Computed values

Compound & Symmetry & Case & expt. & Functional & Atomic volume [Å³/atom] \\
\hline
Cs6InGaNb8W8O48 & P1 & no spin & - & r2SCAN+U & 15.8 \\
Ag4O2N2S & No. 33 & - & volume = 14.97 Å³/atom (diffraction) & r2SCANh & 15.1 \\
BaAl2Si2O8 & P21/c & - & volume = 14.35 Å³/atom (diffraction) & r²SCAN & 14.4 \\
Zr24Sn7RuO64 & No. 215 & - & - & r²SCAN & 11.2 \\